Relaxed structures from a DFT study of As on Ta's site in SrBi2Ta2O9 (Cmc21)

They can include metastable forms and reference structures, such as a clean host or a free molecule. Learned potentials proposed many of the starting structures, and made any amorphous part.

A periodic cell (AsBi16O72Sr8Ta15), relaxed in r2SCAN with forces of up to 0.23 eV/Å left:
112
Lattice="0 0 -11.1166 0 11.1055 -5.5583 12.5713 -2.7764 0" pbc="T T T"
O 10.538 8.401 -15.501
O 1.719 8.362 -15.412
O 6.29 8.422 -15.114
O 8.636 4.531 -14.126
O 0.019 6.684 -14.085
O 3.956 7.299 -14.118
Ta 10.488 4.182 -14.02
Ta 2.105 6.928 -14.011
Sr 0.025 9.748 -14.007
Bi 5.003 3.965 -13.514
Bi 7.52 6.767 -13.523
Bi 5.014 9.567 -13.529
O 10.529 8.259 -12.753
O 10.481 2.689 -12.744
O 2.124 5.478 -12.698
O 1.718 8.295 -12.652
O 1.699 2.738 -12.627
O 10.895 5.495 -12.634
O 6.263 2.668 -12.311
O 6.261 5.452 -12.33
O 6.294 8.241 -12.339
O 8.639 6.541 -11.354
O 3.957 9.361 -11.359
O 8.628 1.01 -11.322
O 3.946 3.754 -11.311
O 0.017 4.383 -11.266
Ta 2.105 9.76 -11.293
O 0.017 9.95 -11.301
Sr 0.017 1.376 -11.202
Ta 10.472 1.378 -11.242
Ta 2.096 4.127 -11.191
Sr 0.035 6.939 -11.212
Ta 10.483 6.929 -11.243
Bi 7.483 -1.217 -10.787
Bi 5.013 7.139 -10.753
Bi 4.915 1.552 -10.684
Bi 7.476 4.319 -10.747
O 10.481 2.847 -9.958
O 10.457 8.398 -9.965
O 2.106 0.103 -9.871
O 2.122 5.607 -9.928
O 10.885 5.601 -9.854
O 1.748 8.394 -9.881
O 10.88 0.028 -9.843
O 1.731 2.763 -9.803
O 6.241 5.645 -9.554
O 6.296 8.427 -9.553
O 6.245 0.088 -9.546
O 6.214 2.844 -9.516
O 3.972 7.327 -8.554
Ta 10.431 -1.357 -8.463
O 8.618 -1.051 -8.51
O 0.172 1.161 -8.51
As 2.015 1.412 -8.462
O 3.772 1.682 -8.537
Ta 10.473 4.185 -8.461
O 8.624 4.54 -8.549
O 0.025 6.729 -8.519
Ta 2.111 6.993 -8.454
Sr 0.023 4.175 -8.446
Sr 0.032 9.725 -8.442
Bi 7.495 1.242 -7.973
Bi 7.514 6.751 -7.972
Bi 5.007 9.534 -7.966
Bi 4.961 3.992 -7.935
O 2.107 0.019 -7.203
O 10.48 2.699 -7.195
O 2.141 5.5 -7.173
O 10.467 8.255 -7.181
O 10.892 -0.058 -7.086
O 1.73 2.69 -7.141
O 10.88 5.507 -7.068
O 1.751 8.314 -7.059
O 6.261 -0.087 -6.774
O 6.258 2.669 -6.779
O 6.247 5.447 -6.779
O 6.292 8.241 -6.77
O 8.633 1.015 -5.792
O 3.955 3.77 -5.771
O 0.022 4.387 -5.787
O 8.634 6.57 -5.759
Sr 0.026 1.374 -5.701
Ta 10.48 1.377 -5.687
Ta 2.094 4.125 -5.717
Sr 0.032 6.935 -5.668
Ta 10.482 6.929 -5.681
O 3.961 9.377 -5.743
O 0.023 9.954 -5.747
Ta 2.109 9.754 -5.62
Bi 7.532 -1.201 -5.182
Bi 4.999 1.557 -5.188
Bi 7.524 4.341 -5.176
Bi 5.005 7.122 -5.17
O 2.126 0.064 -4.381
O 10.491 2.839 -4.408
O 2.119 5.583 -4.397
O 10.889 0.043 -4.306
O 1.7 2.807 -4.313
O 10.893 5.593 -4.296
O 6.261 0.1 -3.99
O 6.285 2.868 -3.991
O 6.257 5.647 -3.996
O 8.634 -0.997 -3.001
O 0.007 1.143 -2.968
O 3.947 1.782 -2.989
Ta 10.481 -1.373 -2.904
Ta 2.094 1.404 -2.896
Sr 0.015 4.166 -2.882
Bi 7.511 1.225 -2.398
O 2.121 -0.041 -1.583
O 10.885 -0.052 -1.509
O 6.259 -0.108 -1.221

A periodic cell (AsBi16O72Sr8Ta15, charge +2), relaxed in r2SCAN with forces of up to 0.39 eV/Å left:
112
Lattice="0 0 -11.1166 0 11.1055 -5.5583 12.5713 -2.7764 0" pbc="T T T"
O 10.503 8.348 -15.432
O 1.673 8.352 -15.429
O 6.304 8.416 -15.105
O 3.958 7.301 -14.158
O 8.629 4.463 -14.111
O 0.019 6.703 -14.092
Ta 2.093 6.992 -14.075
Ta 10.483 4.14 -13.998
Sr 12.512 6.87 -14.015
Bi 5.063 4.036 -13.592
Bi 7.535 6.782 -13.513
Bi 5.01 9.517 -13.517
O 2.108 5.478 -12.803
O 10.603 2.695 -12.653
O 10.47 8.265 -12.692
O 1.741 2.748 -12.616
O 10.865 5.488 -12.619
O 1.745 8.283 -12.649
O 6.324 2.688 -12.396
O 6.288 5.452 -12.335
O 6.305 8.231 -12.328
O 3.995 3.783 -11.375
O 0.067 9.979 -11.388
O 8.626 1.054 -11.279
Ta 2.175 4.273 -11.325
O 8.639 6.538 -11.286
O 3.957 9.285 -11.296
Ta 10.45 1.34 -11.199
Sr 0.039 1.394 -11.212
Sr 0.008 6.896 -11.209
Ta 10.478 6.908 -11.221
Ta 2.098 9.679 -11.185
O 0.141 4.269 -11.104
Bi 5.055 1.573 -10.973
Bi 7.462 -1.219 -10.793
Bi 7.518 4.345 -10.74
Bi 5.004 7.146 -10.729
O 2.235 5.723 -10.025
O 10.536 2.794 -9.896
O 10.947 5.573 -9.857
O 10.513 8.349 -9.898
O 2.029 0.033 -9.761
O 10.861 -0.035 -9.819
O 1.888 2.879 -9.785
O 1.701 8.392 -9.834
O 6.195 0.107 -9.577
O 6.197 2.839 -9.572
O 6.269 5.638 -9.512
O 6.306 8.435 -9.548
O 3.088 2.225 -9.119
O 8.649 4.541 -8.569
O 8.536 -1.087 -8.491
O 0.123 1.07 -8.457
O 0.063 6.687 -8.492
O 3.975 7.358 -8.529
Ta 10.336 -1.386 -8.434
Sr -0.001 4.141 -8.416
Ta 10.488 4.178 -8.45
Ta 2.112 6.946 -8.419
Sr 0.018 9.74 -8.396
As 1.848 1.177 -8.259
Bi 7.439 1.272 -8.039
Bi 5.051 4.155 -7.984
Bi 7.571 6.81 -7.963
Bi 5.023 9.532 -8.007
O 2.444 -0.013 -7.184
O 2.159 5.393 -7.247
O 10.843 -0.071 -7.077
O 1.654 2.531 -7.064
O 10.492 2.732 -7.128
O 10.887 5.516 -7.074
O 10.434 8.277 -7.122
O 1.763 8.293 -7.032
O 6.211 2.678 -6.853
O 6.229 -0.072 -6.793
O 6.289 5.49 -6.777
O 6.319 8.288 -6.765
O 8.598 1.026 -5.755
O 3.942 3.748 -5.794
O 0.025 4.344 -5.777
O 8.626 6.552 -5.77
Ta 10.438 1.357 -5.682
Ta 2.089 4.108 -5.695
Sr 12.56 4.126 -5.676
Ta 10.484 6.923 -5.662
O 12.565 7.179 -5.734
O 3.953 9.382 -5.696
Sr 12.509 -1.4 -5.583
Ta 2.111 9.754 -5.627
Bi 7.525 -1.187 -5.231
Bi 5.003 1.59 -5.196
Bi 7.589 4.368 -5.173
Bi 5.02 7.137 -5.179
O 2.111 0.048 -4.356
O 2.119 5.593 -4.449
O 10.857 0.019 -4.291
O 1.718 2.801 -4.281
O 10.497 2.772 -4.338
O 10.85 5.542 -4.294
O 6.263 0.095 -4.002
O 6.321 2.863 -4.023
O 6.29 5.649 -3.994
O 8.621 -1.009 -2.986
O 3.971 1.764 -2.97
Ta 10.464 -1.379 -2.872
O 0.005 1.165 -2.912
Ta 2.117 1.423 -2.878
Sr 12.564 1.381 -2.906
Bi 7.555 1.213 -2.511
O 2.116 -0.024 -1.53
O 10.884 -0.036 -1.485
O 6.268 -0.04 -1.239

A periodic cell (AsBi16O72Sr8Ta15, charge -2), relaxed in r2SCAN with forces of up to 0.29 eV/Å left:
112
Lattice="0 0 -11.1166 0 11.1055 -5.5583 12.5713 -2.7764 0" pbc="T T T"
O 10.253 8.449 -15.591
O 1.738 8.445 -15.359
O 6.274 8.428 -15.107
O 12.552 3.919 -14.118
O 8.636 4.596 -14.088
O 3.956 7.314 -14.063
Ta 10.485 4.192 -14.007
Ta 2.107 6.944 -14.009
Sr 0.078 9.746 -13.945
Bi 5.069 3.995 -13.547
Bi 7.566 6.758 -13.505
Bi 4.984 9.521 -13.487
O 10.454 2.679 -12.783
O 2.101 5.4 -12.798
O 10.298 8.201 -12.768
O 1.721 2.666 -12.587
O 10.899 5.488 -12.601
O 1.668 8.127 -12.534
O 6.324 2.695 -12.35
O 6.296 5.447 -12.334
O 6.306 8.226 -12.314
O 8.613 1.015 -11.357
O 12.555 1.615 -11.311
O 3.972 3.806 -11.324
O 8.633 6.519 -11.313
O 12.565 7.233 -11.341
Ta 2.147 9.714 -11.277
Ta 10.47 1.384 -11.221
Sr 12.567 4.137 -11.172
Ta 2.127 4.155 -11.237
Ta 10.487 6.935 -11.229
O 3.995 9.233 -11.22
Sr 0.024 1.416 -11.12
Bi 7.54 -1.204 -10.693
Bi 5.004 1.576 -10.732
Bi 7.565 4.34 -10.75
Bi 5.033 7.125 -10.734
O 2.304 0.212 -10.219
O 10.425 2.894 -10.004
O 2.119 5.658 -9.996
O 10.458 8.43 -9.992
O 10.806 0.096 -9.821
O 1.706 2.897 -9.814
O 10.888 5.622 -9.826
O 1.641 8.376 -9.812
O 6.229 0.106 -9.551
O 6.315 2.886 -9.565
O 6.298 5.638 -9.54
O 6.325 8.411 -9.54
O 12.329 -1.723 -8.602
O 8.54 -0.954 -8.573
As 2.262 1.49 -8.567
O 4.019 1.879 -8.617
O 12.544 3.867 -8.528
O 8.637 4.569 -8.54
Ta 2.089 6.986 -8.464
O 3.948 7.319 -8.547
Ta 10.443 -1.397 -8.425
Sr 0.016 4.132 -8.395
Ta 10.489 4.181 -8.435
Sr 0.01 9.742 -8.423
Bi 7.548 1.18 -7.97
Bi 5.047 3.995 -8.002
Bi 7.57 6.761 -7.977
Bi 5.043 9.534 -7.968
O 2.319 -0.467 -7.317
O 10.406 2.657 -7.223
O 2.099 5.506 -7.178
O 10.475 8.207 -7.235
O 1.654 8.269 -7.06
O 10.829 -0.081 -7.033
O 1.656 2.831 -7.009
O 10.91 5.476 -7.046
O 6.249 -0.088 -6.763
O 6.307 2.701 -6.776
O 6.296 5.468 -6.765
O 6.304 8.208 -6.779
O 8.604 0.989 -5.77
O 8.643 6.504 -5.814
O 3.958 9.276 -5.829
Sr 0.05 1.423 -5.684
Ta 10.467 1.398 -5.661
O 12.507 1.669 -5.707
O 3.987 3.821 -5.74
Ta 2.136 4.147 -5.7
Ta 10.476 6.956 -5.659
Ta 2.127 9.742 -5.678
O 0.003 10.015 -5.699
Sr 0.039 6.942 -5.628
Bi 7.544 -1.2 -5.192
Bi 5.042 1.576 -5.205
Bi 7.559 4.349 -5.209
Bi 5.048 7.113 -5.214
O 2.136 0.148 -4.509
O 10.378 2.902 -4.433
O 2.084 5.689 -4.428
O 10.859 0.073 -4.266
O 10.888 5.647 -4.266
O 1.708 2.88 -4.249
O 6.269 0.097 -4.007
O 6.312 2.874 -4.003
O 6.294 5.648 -3.994
O 8.631 -1.02 -2.998
O 0.008 1.155 -3.004
O 3.96 1.773 -3.004
Ta 10.485 -1.371 -2.893
Ta 2.11 1.394 -2.915
Sr 0.018 4.17 -2.863
Bi 7.55 1.203 -2.395
O 2.123 -0.167 -1.767
O 10.875 -0.082 -1.486
O 6.275 -0.104 -1.233

A periodic cell (AsBi16O72Sr8Ta15, charge -1, atomic moments summing to 0.9 μB), relaxed in r2SCAN with forces of up to 0.25 eV/Å left:
112
Lattice="0 0 -11.1166 0 11.1055 -5.5583 12.5713 -2.7764 0" pbc="T T T"
O 10.372 8.43 -15.57
O 1.707 8.386 -15.406
O 6.3 8.424 -15.113
O 8.641 4.56 -14.115
O 0.008 6.689 -14.098
O 3.953 7.316 -14.113
Ta 10.492 4.188 -14.018
Ta 2.105 6.943 -14.021
Sr 0.049 9.768 -13.989
Bi 5.031 3.976 -13.53
Bi 7.551 6.759 -13.517
Bi 5.026 9.54 -13.519
O 10.466 2.675 -12.784
O 2.115 5.457 -12.756
O 10.364 8.207 -12.775
O 1.702 2.711 -12.61
O 10.897 5.486 -12.617
O 1.702 8.261 -12.625
O 6.289 2.678 -12.327
O 6.28 5.448 -12.337
O 6.307 8.233 -12.332
O 8.623 1.013 -11.346
O 3.961 3.78 -11.329
O 0.004 4.402 -11.297
O 8.629 6.509 -11.319
O 12.565 7.206 -11.332
O 3.963 9.312 -11.324
Ta 2.118 9.747 -11.283
Ta 10.478 1.383 -11.236
Ta 2.114 4.149 -11.217
Sr 0.022 6.935 -11.208
Ta 10.477 6.931 -11.238
Sr 0.033 1.397 -11.137
Bi 7.55 -1.203 -10.724
Bi 4.978 1.56 -10.72
Bi 7.524 4.337 -10.744
Bi 5.024 7.133 -10.744
O 2.183 0.11 -10.008
O 10.451 2.883 -10.001
O 2.131 5.652 -9.982
O 10.456 8.424 -9.994
O 1.69 8.398 -9.857
O 10.837 0.078 -9.838
O 1.726 2.853 -9.812
O 10.893 5.616 -9.839
O 6.311 8.422 -9.554
O 6.248 0.1 -9.547
O 6.261 2.86 -9.536
O 6.264 5.641 -9.549
O 8.58 -0.967 -8.576
O 8.634 4.553 -8.552
O 3.953 7.339 -8.562
O 12.43 -1.652 -8.535
As 2.183 1.464 -8.457
O 3.912 1.766 -8.523
Ta 10.485 4.179 -8.458
O 0.005 6.676 -8.54
Ta 2.096 6.985 -8.467
Ta 10.458 -1.386 -8.447
Sr 0.013 4.138 -8.425
Sr 0.021 9.739 -8.436
Bi 7.549 1.204 -7.967
Bi 5.015 3.991 -7.961
Bi 7.547 6.753 -7.972
Bi 5.032 9.538 -7.957
O 2.171 -0.089 -7.203
O 10.451 2.671 -7.22
O 2.127 5.483 -7.197
O 10.462 8.215 -7.232
O 1.724 2.716 -7.084
O 10.902 5.48 -7.062
O 1.688 8.282 -7.071
O 10.829 -0.072 -7.045
O 6.27 -0.092 -6.769
O 6.289 2.68 -6.773
O 6.278 5.453 -6.772
O 6.302 8.218 -6.779
O 8.615 1.017 -5.764
O 12.567 1.621 -5.771
O 3.966 3.79 -5.761
O 8.638 6.521 -5.803
O 3.959 9.32 -5.792
Sr 0.032 1.393 -5.703
Ta 10.471 1.384 -5.677
Ta 2.115 4.138 -5.708
Sr 0.026 6.929 -5.656
Ta 10.482 6.939 -5.681
Ta 2.115 9.737 -5.653
O 0.004 9.989 -5.735
Bi 7.552 -1.204 -5.177
Bi 5.033 1.566 -5.191
Bi 7.547 4.338 -5.196
Bi 5.035 7.118 -5.193
O 2.121 0.087 -4.416
O 10.462 2.883 -4.436
O 2.107 5.629 -4.421
O 10.881 0.069 -4.281
O 1.703 2.837 -4.292
O 10.895 5.626 -4.283
O 6.272 0.095 -3.997
O 6.302 2.874 -3.993
O 6.287 5.65 -3.998
O 8.639 -0.998 -3.001
O 0.007 1.149 -2.987
O 3.949 1.781 -2.996
Ta 10.49 -1.373 -2.899
Ta 2.099 1.403 -2.9
Sr 0.019 4.17 -2.873
Bi 7.531 1.213 -2.389
O 2.123 -0.096 -1.659
O 10.889 -0.074 -1.494
O 6.27 -0.102 -1.215

A periodic cell (AsBi16O72Sr8Ta15, charge +1, atomic moments summing to 0.9 μB), relaxed in r2SCAN with forces of up to 0.27 eV/Å left:
112
Lattice="0 0 -11.1166 0 11.1055 -5.5583 12.5713 -2.7764 0" pbc="T T T"
O 10.536 8.393 -15.485
O 1.725 8.359 -15.417
O 6.291 8.418 -15.118
O 8.639 4.517 -14.126
O 0.029 6.689 -14.091
O 3.957 7.307 -14.122
Ta 10.494 4.18 -14.022
Ta 2.103 6.936 -14.012
Sr 0.017 9.739 -14.017
Bi 4.999 3.969 -13.522
Bi 7.521 6.768 -13.521
Bi 5.015 9.555 -13.531
O 10.512 2.7 -12.727
O 2.122 5.485 -12.69
O 1.717 8.306 -12.662
O 10.543 8.271 -12.742
O 1.706 2.745 -12.63
O 10.898 5.504 -12.642
O 6.275 2.67 -12.313
O 6.264 5.45 -12.324
O 6.293 8.235 -12.338
O 8.638 6.552 -11.352
O 3.955 9.37 -11.386
O 8.627 1.023 -11.331
O 3.955 3.75 -11.329
Ta 2.1 9.757 -11.285
O 0.032 9.959 -11.311
Sr 0.016 1.386 -11.211
Ta 10.467 1.375 -11.241
Ta 2.105 4.136 -11.197
O 0.034 4.36 -11.237
Sr 0.036 6.932 -11.218
Ta 10.48 6.927 -11.244
Bi 7.476 -1.231 -10.802
Bi 4.954 1.544 -10.756
Bi 7.494 4.317 -10.75
Bi 5.003 7.129 -10.755
O 10.473 8.386 -9.952
O 10.489 2.837 -9.947
O 2.14 5.602 -9.921
O 10.896 5.597 -9.866
O 1.754 8.395 -9.89
O 10.867 0.016 -9.845
O 2.125 0.109 -9.848
O 1.772 2.745 -9.793
O 6.241 0.089 -9.552
O 6.295 8.414 -9.556
O 6.223 2.838 -9.522
O 6.228 5.623 -9.546
O 8.631 4.546 -8.554
Ta 10.401 -1.358 -8.463
O 8.593 -1.065 -8.492
O 0.192 1.175 -8.523
As 1.988 1.413 -8.459
O 3.749 1.698 -8.496
Sr 0.019 4.178 -8.459
Ta 10.478 4.189 -8.465
O 0.035 6.734 -8.526
Ta 2.109 6.995 -8.452
O 3.972 7.34 -8.55
Sr 0.033 9.732 -8.444
Bi 7.515 1.224 -7.973
Bi 7.522 6.754 -7.977
Bi 4.993 9.521 -7.967
Bi 4.995 3.983 -7.922
O 2.102 0.046 -7.211
O 1.734 2.687 -7.158
O 10.495 2.715 -7.181
O 2.135 5.508 -7.171
O 10.483 8.269 -7.168
O 10.895 -0.053 -7.097
O 10.891 5.521 -7.077
O 1.749 8.327 -7.064
O 6.262 -0.09 -6.773
O 6.273 2.656 -6.779
O 6.243 5.437 -6.791
O 6.298 8.244 -6.767
O 8.634 1.014 -5.794
O 3.962 3.782 -5.819
O 0.036 4.375 -5.79
O 8.632 6.57 -5.771
Sr 0.02 1.38 -5.695
Ta 10.476 1.373 -5.692
Ta 2.089 4.136 -5.718
Sr 0.032 6.939 -5.677
Ta 10.477 6.928 -5.685
O 3.961 9.377 -5.75
O 0.034 9.963 -5.728
Ta 2.108 9.757 -5.62
Bi 7.538 -1.218 -5.184
Bi 5.004 1.535 -5.177
Bi 7.54 4.331 -5.153
Bi 4.993 7.119 -5.162
O 2.138 0.062 -4.38
O 10.503 2.824 -4.397
O 2.128 5.574 -4.391
O 10.894 0.038 -4.314
O 1.726 2.804 -4.323
O 10.89 5.585 -4.305
O 6.265 0.086 -3.991
O 6.291 2.859 -3.99
O 6.26 5.642 -3.999
O 8.637 -0.999 -2.999
O 0.019 1.155 -2.972
O 3.957 1.786 -2.979
Ta 10.484 -1.37 -2.906
Ta 2.1 1.408 -2.893
Sr 0.02 4.165 -2.888
Bi 7.528 1.214 -2.41
O 2.122 -0.031 -1.573
O 10.891 -0.041 -1.515
O 6.254 -0.097 -1.218

A periodic cell (AsBi16O72Sr8Ta15, charge +2), relaxed in r2SCAN with forces of up to 0.47 eV/Å left:
112
Lattice="0 0 -11.1166 0 11.1055 -5.5583 12.5713 -2.7764 0" pbc="T T T"
O 10.52 8.394 -15.479
O 1.772 8.351 -15.413
O 6.339 8.451 -15.099
O 8.654 4.525 -14.114
O 0.031 6.705 -14.111
O 3.975 7.31 -14.054
Ta 10.516 4.179 -14.016
Ta 2.126 6.92 -13.992
Sr 0.031 9.726 -14.023
Bi 7.533 6.848 -13.61
Bi 5.031 3.947 -13.452
Bi 4.985 9.544 -13.515
O 10.55 2.698 -12.728
O 2.091 5.482 -12.672
O 10.489 8.26 -12.733
O 1.701 2.727 -12.625
O 10.906 5.499 -12.63
O 1.704 8.299 -12.649
O 6.348 5.481 -12.346
O 6.302 8.237 -12.338
O 6.244 2.571 -12.245
O 8.666 0.979 -11.394
O 3.964 3.786 -11.444
O 3.97 9.359 -11.4
O 8.665 6.454 -11.26
Ta 2.123 9.737 -11.281
O 0.009 9.956 -11.279
Sr 0.031 1.374 -11.207
Ta 10.497 1.371 -11.24
Ta 2.132 4.096 -11.182
O 0.053 4.33 -11.21
Sr 0.057 6.895 -11.218
Ta 10.564 6.936 -11.231
Bi 4.844 1.211 -11.122
Bi 7.544 -1.17 -10.805
Bi 7.707 4.556 -10.825
Bi 5.054 7.058 -10.764
O 10.505 2.837 -9.952
O 10.452 8.386 -9.953
O 2.169 5.572 -9.907
O 10.934 5.583 -9.858
O 1.773 8.38 -9.887
O 10.865 0.015 -9.845
O 2.083 0.093 -9.842
O 1.829 2.697 -9.766
O 6.267 0.229 -9.731
O 6.289 5.552 -9.553
O 6.331 8.383 -9.577
O 4.498 2.339 -9.17
O 8.666 4.571 -8.571
O 4.008 7.293 -8.563
Ta 10.417 -1.349 -8.455
O 8.603 -0.982 -8.492
O 0.136 1.16 -8.519
As 1.927 1.371 -8.45
Sr 0.043 4.16 -8.465
Ta 10.513 4.187 -8.459
O 0.07 6.722 -8.507
Ta 2.132 6.975 -8.454
Sr 0.063 9.722 -8.426
O 3.809 1.378 -8.289
Bi 5.022 9.467 -8.05
Bi 7.534 1.218 -7.905
Bi 7.59 6.778 -7.909
Bi 4.886 4.217 -7.769
O 2.046 0.014 -7.204
O 10.513 2.704 -7.192
O 2.183 5.49 -7.163
O 10.492 8.272 -7.17
O 10.914 -0.057 -7.088
O 1.748 2.668 -7.149
O 10.905 5.513 -7.072
O 1.808 8.316 -7.055
O 6.257 2.744 -6.86
O 6.272 -0.083 -6.794
O 6.319 8.267 -6.773
O 6.289 5.543 -6.689
O 8.635 1.033 -5.881
O 3.973 3.815 -5.763
O 0.04 4.388 -5.786
O 8.656 6.583 -5.792
Sr 0.036 1.379 -5.685
Ta 10.501 1.381 -5.694
Ta 2.073 4.132 -5.697
Sr 0.053 6.95 -5.664
Ta 10.516 6.939 -5.676
O 4.001 9.502 -5.747
O 0.032 9.939 -5.731
Ta 2.131 9.742 -5.613
Bi 7.558 -1.24 -5.195
Bi 5.051 1.577 -5.205
Bi 5.058 7.152 -5.168
Bi 7.594 4.351 -5.12
O 2.152 0.044 -4.377
O 10.485 2.824 -4.403
O 2.127 5.564 -4.374
O 10.888 0.046 -4.321
O 1.732 2.795 -4.317
O 10.884 5.585 -4.303
O 6.292 0.076 -4.029
O 6.343 2.857 -4.002
O 6.317 5.709 -3.992
O 8.65 -0.971 -3.009
O 0.017 1.144 -3.003
O 3.97 1.775 -2.95
Ta 10.506 -1.365 -2.901
Ta 2.11 1.396 -2.894
Sr 0.038 4.17 -2.871
Bi 7.581 1.222 -2.461
O 2.101 -0.03 -1.569
O 10.925 -0.046 -1.521
O 6.301 -0.135 -1.311
